Calculated properties

CO2 (carbon dioxide) (R-3c), at p = 1 GPa by PET-OMAD-S+D3(BJ) (machine-learned potential) -> V/N 13 Å³ per atom; vs observed: CO2 (Pa-3) at ambient pressure: volume 14.82 Å³/atom (150 K, diffraction)
Ti3ZrNb2GeSi2 (Amm2) by HSE03 -> density of states within about 0.2 eV of the Fermi energy 0.279 states/eV per atom
A15 V3Sn (Pm-3n) by LDA -> density of states within about 0.2 eV of the Fermi energy 1.664 states/eV per atom
C22H24S2 (P-1), at p = 1.5 GPa by r2SCAN+D4 -> V/N 8 Å³ per atom; vs observed: C22H24S2 (P-1) at ambient pressure: volume 9.79 Å³/atom (300 K, diffraction)
ThSi2-type yttrium disilicide, (110)-plane biaxial strain: +1%, cell clamped out of plane by MN12-SX -> density of states within about 0.2 eV of the Fermi energy 0.315 states/eV per atom
RbLiMoO4 (lithium rubidium molybdate) (P63) by B1WC -> computed Eg (direct) 6.126 eV
Ca2LaInS4 (P2/m), (001)-plane biaxial strain: -1.2% by r2SCAN -> total energy per atom referenced to zero strain 1.896 meV per atom, average in-plane stress (tensile positive) -0.931 GPa
InGa2BSb4 (R3m) by PET-OMat-S (machine-learned potential) -> Hill shear modulus 23.91 GPa, VRH Young's modulus 61.63 GPa, C11 79.16 GPa, C12 31.68 GPa, C13 28.55 GPa, C33 104.6 GPa
TaFe4Cd (F-43m) by PBEsol+DMFT -> largest paramagnetic-state d-shell local moment at long times 1.191 μB, max. instantaneous d moment 2.092 μB, quasiparticle mass enhancement factor m*/mb 2.814
kesterite CZSiS (I-4) by PBEsol -> K0 91 GPa
TaCr4Al3 (P4/mmm) by PBEsol -> ΔEf 0.0 eV per atom
Be4OsGe (F-43m) by r2SCAN -> V/N 10 Å³ per atom
CaFePtSi2 (I-4m2) by LDA -> density of states within about 0.2 eV of the Fermi energy 0.427 states/eV per atom
NaGaO2 (sodium metagallate) (P63/mmc) by HSE06 (remark: doubtful: differences from other cells or methods may come from unequal k-meshes, smearings or other settings) -> computed energy gap 2.6 eV
InAl3N3Sb (Cm) by HSE06 -> K0 51 GPa
SrRuFeP2 (I-4m2) by WC -> ΔEf -0.9 eV per atom
Sr2RhCdN (P4/mmm), in the unit cell of Sr2RhZnN by MACE-MPA-0 (machine-learned potential) -> C44 27.39 GPa, Hill-averaged Poisson ratio 0.294, longitudinal wave speed cL in a polycrystal 3.970 km/s, transverse elastic wave velocity in the polycrystal 2.144 km/s, Debye characteristic temperature from elastic data 250.6 K
Cu2NCl (P-6m2) by PBEsol -> magnetization M 0.1 μB per atom
CrOs3Al2 (Cmmm) by SevenNet-0 (machine-learned potential) -> Hill shear modulus 44.52 GPa, VRH Young's modulus 125.1 GPa, Hill-averaged Poisson ratio 0.405, longitudinal wave speed cL in a polycrystal 4.482 km/s, transverse elastic wave velocity in the polycrystal 1.792 km/s, Debye characteristic temperature from elastic data 253.8 K
V (vanadium metal) (Im-3m), ε_[111] = +0.75%, uniaxial by rSCAN -> density of states within about 0.2 eV of the Fermi energy 1.662 states/eV per atom, mean carrier speed at the Fermi energy 4.140 10⁵ m/s
SrAu5Zn (I-4m2) by r2SCAN -> density of states within about 0.2 eV of the Fermi energy 0.352 states/eV per atom
C4H4TlI3N2 (P-1) by r2SCAN+rVV10 -> V/N 20 Å³ per atom
LiLuTe2 (R-3m) by PBEsol -> Debye characteristic temperature from elastic data 207.2 K
Be2ZnSe2Te (I-4m2) by PBEsol (remark: without LO-TO splitting) -> highest Γ-point phonon frequency 544 1/cm